{"formula": "Sc2As2SeS3Te2", "case": "freestanding sheet", "xc": "HSE06", "calculated band gap [eV]": 1.65}
{"formula": "Al8P4Sb3As", "sg": "R3m", "case": "(0001) plane strained biaxially by -3%", "xc": "PBEsol", "lattice constant a [Å]": 7.888, "lattice constant c [Å]": 20.34, "density [g/cm³]": 3.545, "mean distance to the nearest neighbour [Å]": 2.411, "shortest distance from Al to its first shell of neighbours [Å]": 2.343, "longest distance from Al to its first shell of neighbours [Å]": 2.621}
{"formula": "BaCaTi2O6", "sg": "P4/mmm", "case": "(110) plane strained biaxially by +2.4%", "xc": "rigid-ion Morse (force field)", "volume [Å³ per atom]": 12.5}
{"formula": "HgBa2FeO4", "sg": "P4/mmm", "xc": "PBEsol", "volume [Å³ per atom]": 18.1}
{"formula": "B20 CoGe", "sg": "P213", "xc": "LDA", "volume [Å³ per atom]": 11.7}
{"formula": "B6N5P", "sg": "P-6m2", "case": "under 8 GPa", "xc": "rev-vdW-DF2", "remark": "doubtful: the gap is so narrow that the bands may be crossed or inverted", "calculated smallest direct gap [eV]": 0.048}
{"formula": "Y2GaAlN4", "sg": "Cm", "xc": "PBE", "hole mass (harmonic mean over directions) [m_e]": 3.036}
{"formula": "wurtzite CdS", "sg": "P63mc", "case": "-1% biaxial strain in the (0001) plane", "xc": "PBEsol", "energy relative to the unstrained cell [meV/atom]": 1.725, "mean in-plane stress, positive in tension [GPa]": -0.975}
{"formula": "natrite (Na2CO3)", "case": "(100) plane strained biaxially by +1.2%", "xc": "HSE06@PBE", "calculated smallest direct gap [eV]": 5.634}
{"formula": "SnGeO4", "sg": "Pmn21", "xc": "rigid-ion Morse (force field)", "volume [Å³ per atom]": 10.6}
{"formula": "VMn2Hf", "sg": "Fm-3m", "xc": "MACE-MPA-0 (machine-learned potential)", "remark": "without LO-TO splitting", "top optical phonon [cm⁻¹]": 241}
{"formula": "LiF", "case": "(001) plane strained biaxially by -0.5%", "xc": "r2SCAN", "calculated smallest direct gap [eV]": 10.06, "experimental value": "unstrained LiF (Fm-3m): band gap 13.6 eV (direct)"}
{"formula": "PtNiSi2", "sg": "Pmn21", "case": "under uniaxial strain of -1.2% in the [100] direction", "xc": "PBEsol", "density of states within about 0.2 eV of the Fermi level [states/eV per atom]": 0.284, "energy relative to the unstrained cell [meV/atom]": 0.948, "uniaxial stress, positive in tension [GPa]": -1.631}
{"formula": "WMoSe3Te", "case": "sheet, +1.5% uniaxial strain along a shortest lattice vector, other dimensions held", "xc": "PBEsol", "energy relative to the unstrained cell [meV/atom]": 2.315, "uniaxial stress, positive in tension [N/m]": 1.646}
{"formula": "KHF2", "sg": "I4/mcm", "case": "+1.5% strain along [100], no Poisson relaxation", "xc": "LDA", "mean electron mass [electron masses]": 0.55}
{"formula": "ZrTiS2Se2", "sg": "Pm", "case": "+2.4% (100) biaxial strain, out-of-plane dimension fixed", "xc": "PBE+D3(BJ)", "energy relative to the unstrained cell [meV/atom]": 9.372, "mean in-plane stress, positive in tension [GPa]": 3.273}
{"formula": "wurtzite ZnS", "sg": "P63mc", "case": "under uniaxial strain of +1.5% in the [0001] direction", "xc": "PBEsol", "volume [Å³ per atom]": 19.4, "experimental value": "unstrained ZnS (P63mc): volume 19.81 Å³/atom (diffraction)"}
{"formula": "β-MoGe2", "case": "(001) plane strained biaxially by +0.5%", "xc": "LDA", "density of states within about 0.2 eV of the Fermi level [states/eV per atom]": 0.273, "mean Fermi velocity [10⁵ m/s]": 3.867}
{"formula": "TaMoCSn", "sg": "Pmm2", "xc": "PET-OMAD-S (machine-learned potential)", "energy of formation [eV per atom]": 0.88}
{"formula": "Sn3Si", "sg": "R3m", "xc": "optB88-vdW", "volume [Å³ per atom]": 32.8}
{"formula": "RuNiGa2", "sg": "P4/mmm", "xc": "LDA", "density of states at the Fermi level [states/eV per atom]": 0.351, "mean Fermi velocity [10⁵ m/s]": 5.492, "shear modulus (Hill average) [GPa]": 87.23, "Young's modulus (Hill average) [GPa]": 230.8, "elastic constant C11 [GPa]": 301.1, "elastic constant C12 [GPa]": 179.8}
{"formula": "Cd5ZnO6", "sg": "P2/m", "xc": "r2SCAN", "mean distance from the Cd site to its 6 nearest neighbours [Å]": 2.351}
{"formula": "CuAu-ordered GaAlN2", "sg": "P-4m2", "case": "+2% biaxial strain in the (001) plane", "xc": "HSE06@PBE", "calculated band gap [eV]": 3.84}
{"formula": "CsY2CAs", "sg": "P4mm", "case": "(001) plane strained biaxially by -0.5%", "xc": "PBE", "lattice constant a [Å]": 4.772, "lattice constant c [Å]": 7.647, "density [g/cm³]": 3.792, "mean distance to the nearest neighbour [Å]": 2.734, "shortest distance from Cs to its first shell of neighbours [Å]": 3.426, "longest distance from Cs to its first shell of neighbours [Å]": 3.426}
{"formula": "In3Al2P2As3", "sg": "R3m", "case": "keeping the In3Ga2P2As3 lattice", "xc": "PBEsol", "calculated band gap [eV]": 0.56}
{"formula": "GaAl5As6", "sg": "P3m1", "xc": "PBE", "lattice constant a [Å]": 4.056, "lattice constant c [Å]": 19.85, "density [g/cm³]": 3.840, "mean distance to the nearest neighbour [Å]": 2.482}
{"formula": "Na5F3Cl2", "sg": "R-3m", "case": "under 3 GPa", "xc": "PBEsol", "volume [Å³ per atom]": 14.9}
{"formula": "Nb2WVO8", "sg": "Cmm2", "case": "(001) plane strained biaxially by -1.5%", "xc": "LDA", "calculated band gap [eV]": 0.00}
{"formula": "TiGe", "sg": "F-43m", "xc": "HSE06", "remark": "doubtful: the step to a band edge, which was taken from another method's bands, may not hold here", "calculated smallest direct gap [eV]": 0.698}
{"formula": "LuInGa2O6", "sg": "R3", "case": "(0001) plane strained biaxially by +1.6%", "xc": "PBEsol+D3", "calculated band gap [eV]": 2.23}
{"formula": "CuO", "sg": "P42/mmc", "xc": "PBEsol", "remark": "without LO-TO splitting", "top optical phonon [cm⁻¹]": 543, "experimental value": "CuO (monoclinic tenorite, C2/c): highest zone-centre phonon 633.5 cm⁻¹ (powder, in situ Raman)"}
{"formula": "CdZnSnO4", "sg": "Imma", "xc": "LDA", "volume [Å³ per atom]": 12.5}